| Crystal | Symmetry | System | expt. | Method | Remark | Result |
|---|---|---|---|---|---|---|
| AlIrMgTi | F-43m | on the lattice of TiIrZnAl | - | DFT-PBEsol | - | computed smallest direct gap 1.383 eV |
| GaAlB2P4 | Pm | - | - | DFT-PBEsol | - | hole mass (harmonic mean over directions) 0.300 m_e; shear modulus (Hill average) 75.54 GPa; Young's modulus (Hill average) 184.2 GPa; Poisson's ratio (Hill average) 0.219; Vickers hardness (empirical estimate) 11.41 GPa |
| As2B2GaSb | P3m1 | - | - | PET-MAD-S 1.6 (machine-learned potential) | - | formation energy 0.04 eV/atom |
| CaGeMg | F-43m | - | - | PBEsol+D3(BJ) | - | mean electron effective mass 0.34 m_e |
| Al3AsInPSb2 | Cm | - | - | DFT-r2SCAN | - | hole mass (harmonic mean over directions) 0.202 m_e; highest zone-centre vibration of the computed cell 357.9 cm⁻¹; energy of mixing from In4PAsSb2 and Al4PAsSb2 in the Cm structure 30.15 meV/atom |
| GaAl3As4 | P-43m | +3% biaxial strain in the (001) plane | unstrained Ga0.25Al0.75As (alloy, F-43m): smallest direct gap 2.42 eV (300 K, Schottky barrier photoresponse) | DFT-HSE06 | - | computed smallest direct gap 1.748 eV |
| rhombohedral perovskite lanthanum aluminium oxide | - | -1.2% uniaxial strain along [1-100] | unstrained LaAlO3 (perovskite, R-3c): a = 3.791 Å (298 K, pseudocubic); unstrained LaAlO3 (rhombohedral perovskite, R-3c): density 6.51 g/cm³ | DFT-r2SCAN | - | lattice constant a 5.325 Å; lattice constant c 13.16 Å; density 6.545 g/cm³; mean distance to the nearest neighbour 2.019 Å; shortest distance from O to its first shell of neighbours 1.891 Å; longest distance from O to its first shell of neighbours 1.905 Å |
| ZnGa2GeO6 | P-3m1 | - | - | r²SCAN+D3(BJ) | - | lattice constant a 3.012 Å; lattice constant c 13.95 Å; density 5.657 g/cm³; mean distance to the nearest neighbour 1.878 Å |
| Mg4NbO5 | I4/m | - | - | DFT-PBEsol | - | density of states within about 0.4 eV of the Fermi level 0.415 states/eV per atom |
| cotunnite hafnium(IV) oxide | Pnma | -2% uniaxial strain along [010] | unstrained HfO2 (monoclinic, P21/c): smallest direct gap 5.61 eV (powder, 300 K, diffuse reflectance) | DFT-HSE06 | - | computed smallest direct gap 4.729 eV |
| CaScZn4 | Pmmm | -2% biaxial strain in the (001) plane | - | DFT-r2SCAN | without LO-TO splitting | highest zone-center phonon frequency 248 cm-1 |
| H6PdRb2 | Fm-3m | - | - | DFT (LDA) | - | formation energy -0.38 eV/atom |
| GeN4SnZn2 | Pc | - | - | DFT-PBEsol | - | hole mass (harmonic mean over directions) 0.322 m_e; shear modulus (Hill average) 80.08 GPa; Young's modulus (Hill average) 206.3 GPa; highest zone-centre vibration of the computed cell 709.1 cm⁻¹; energy of mixing from ZnGeN2 and ZnSnN2 in the Pna21 structure 4.104 meV/atom; Poisson's ratio (Hill average) 0.288 |
| La2PdTe | R-3m | - | - | DFT-PBEsol | without LO-TO splitting | highest zone-center phonon frequency 137 cm-1 |
| Ga2In3N8Sc3 | P2/m | +1.2% biaxial strain in the (010) plane | - | DD-r²SCANH | - | computed band gap 2.32 eV |
| SrAlGaS2Se2 | Ama2 | - | - | DFT-r2SCAN | - | formation energy -1.45 eV/atom |